DFT results

- SnZnO$_2$ (P3m1), at p = 12 GPa: AM05+U (remark: doubtful: it includes the strain energy of another functional's geometry) enthalpy relative to the R$\bar{3}$m phase -47.73 meV/atom
- GeSnSe4, sheet: LDA wavenumber of the lowest-lying optical phonon at the Brillouin zone centre (negative if imaginary) 64.72 cm-1
- Ga4AsSb3 (R3m): GGA-PBE (remark: doubtful: it includes the strain energy of another functional's geometry) formation energy from the elements -0.2 eV per atom
- LiMnTiF$_6$ (P321): PBE+U net magnetization 0.4 μ_B/atom
- Ag2P (P6/mmm): PW91 calculated band gap 0.0 eV
- GeSb$_2$S$_4$, 2D sheet: optB88-vdW (remark: doubtful) ionization potential (IP) 5.2 eV
- Gd$_4$Rh$_7$Sb$_6$ (Im$\bar{3}$m): PBE+U lattice constant a 8.836 Å
- ordered Hf$_{0.5}$Zr$_{0.5}$NbN$_2$ (Pmmm): GGA-PBEsol DOS near E$_F$ (about ±0.2 eV) 0.453 states/eV per atom
- BiSbO$_4$ (bismuth antimonate) (P$\bar{4}$m2), at p = 5 GPa: PET-OMAD-S (machine-learned potential) V/N 12 Å³ per atom [measured: BiSbO4 (C2/c) at ambient pressure: volume = 12.86 Å³/atom (293 K, diffraction)]
- Ba$_2$PbHf$_3$O$_9$ (P4/mmm), (110) biaxial strain, ε = -0.75%: GGA-PBE V/N 15 Å³ per atom
- ordered Rb$_{0.5}$Na$_{0.5}$HO (Pm), (001) biaxial strain, ε = +3%: GGA-PBE (remark: doubtful) maximum distance from Rb to its first-shell neighbors 3.629 Å
- Na$_2$NiCl$_4$ (I4$_1$/amd), (001) biaxial strain, ε = +3%: GGA-PBEsol lattice constant a 8.004 Å, lattice parameter c 10.05 Å, density 2.543 g/cm³, average distance from each atom to its closest neighbor 2.391 Å, smallest first-neighbour distance of nickel 2.247 Å, maximum distance from Ni to its first-shell neighbors 2.247 Å
- trirutile magnesium antimonate, (001) biaxial strain, ε = -1.5%: GGA-PBE out-of-plane strain ε$_⊥$ for the (001) orientation 0.916 %
- CdGeBr$_6$ (R3): PBE+D3(BJ) G$_{Hill}$ 7.23 GPa, isotropic Young's modulus in the Voigt–Reuss–Hill (VRH) scheme 18.54 GPa, C$_{11}$ 33.96 GPa, C$_{12}$ 15.40 GPa, C$_{13}$ 4.61 GPa
- BiCl$_3$ (bismuth chloride) (P$\bar{3}$1m): PBE+D3(BJ) low-frequency dielectric constant 11
- CuTaO$_3$ (R$\bar{3}$c): MACE-MPA-0+D3(BJ) (machine-learned potential) Debye characteristic temperature from elastic data 424.1 K
- ordered In$_{0.5}$Ga$_{0.5}$S (P4/mmm): r²SCAN density 5.096 g/cm³, average distance from each atom to its closest neighbor 2.715 Å, lattice constant a 3.863 Å, lattice parameter c 5.431 Å, avg. NN distance at the S site (6 neighbors) 2.726 Å
- IrTi (Pm$\bar{3}$m): GGA-PBE density 13.14 g/cm³, average distance from each atom to its closest neighbor 2.701 Å, lattice constant a 3.119 Å, avg. NN distance at the Ti site (8 neighbors) 2.701 Å
- Sn$_2$C$_3$Si$_3$ (Cm): r²SCAN V/N 15 Å³ per atom
- InAlS$_3$ (Cm), uniaxial [010] strain of -3%, laterally clamped: PBE+D3(BJ) directionally averaged hole effective mass (harmonic mean) 0.582 m0, strain-induced change in total energy 6.589 meV/atom, longitudinal stress in uniaxial tension (+) or compression (−) -3.473 GPa
- ScMg$_2$Se$_3$F (P$\bar{6}$m2), (0001) biaxial strain, ε = -3%: rSCAN V/N 18 Å³ per atom
- MoCr3O8 (Cmmm), at 6 GPa: HSE max. atomic spin moment m$_s$ 2.764 Bohr magnetons
- PbSi$_2$C$_3$ (P3m1), at p = 3 GPa: GGA-PBEsol lattice constant a 3.265 Å, lattice parameter c 8.125 Å, density 6.629 g/cm³, average distance from each atom to its closest neighbor 1.919 Å, smallest first-neighbour distance of carbon 1.826 Å, maximum distance from C to its first-shell neighbors 1.977 Å
- 1T-hafnium disulfide (P$\bar{3}$m1), (0001) biaxial strain, ε = -3%: PBE+D3(BJ) (remark: without LO-TO splitting) highest Γ-point phonon frequency 350 cm-1 [measured: unstrained HfS2 (P-3m1): highest zone-centre phonon = 338 cm⁻¹ (Raman at room temperature)]
- ordered ReS₀.₅Se₁.₅ (#156): rev-vdW-DF2 DOS near E$_F$ (about ±0.2 eV) 0.767 states/eV per atom
- BaHfZn$_2$ (P4/mmm), -2% [110] uniaxial strain: GGA-PBEsol mean strain normal to the load axis 0.364 %
- Al$_2$NP (P3m1), (0001) biaxial strain, ε = -1.2%: RPBE strain-induced change in total energy 3.333 meV/atom, average of the two in-plane principal stresses (tension taken as positive) -2.798 GPa
- B1 zinc oxide: PET-OMat-S (machine-learned potential) C$_{44}$ 49.21 GPa, ν$_H$ 0.342, polycrystalline longitudinal sound velocity 5.971 km/s, polycrystalline transverse sound velocity 2.927 km/s, Debye characteristic temperature from elastic data 450.9 K [measured: ZnO (P63mc): Poisson's ratio = 0.35, longitudinal speed of sound = 6.33 km/s; ZnO (wurtzite, P63mc): Debye temperature = 419.1 K (298 K, from elastic constants, Hill average of single-crystal elastic constants, ultrasonic pulse); ZnO (zincite, P63mc): transverse speed of sound = 2.803 km/s (polycrystal, 298 K, 99% dense, ultrasonic interferometry)]
- ordered Hf$_{0.5}$Zr$_{0.5}$MoN$_2$ (P$\bar{6}$m2), (0001) biaxial strain, ε = +2%: r²SCAN calculated band gap 0.0 eV
- Ba$_2$Zn$_3$As$_2$O$_2$ (I4/mmm): GGA-PBEsol (remark: without LO-TO splitting) highest Γ-point phonon frequency 405 cm-1
- CsPbF$_3$ (cesium lead fluoride) (Pm$\bar{3}$m), keeping the CsCaF$_3$ lattice: WC m$_e$* 0.30 m0
- YH$_3$ (yttrium trihydride) (Pm$\bar{3}$m): GGA-PBEsol V/N 19 Å³ per atom [measured: YH3 (P-3c1): volume = 9.57 Å³/atom (diffraction)]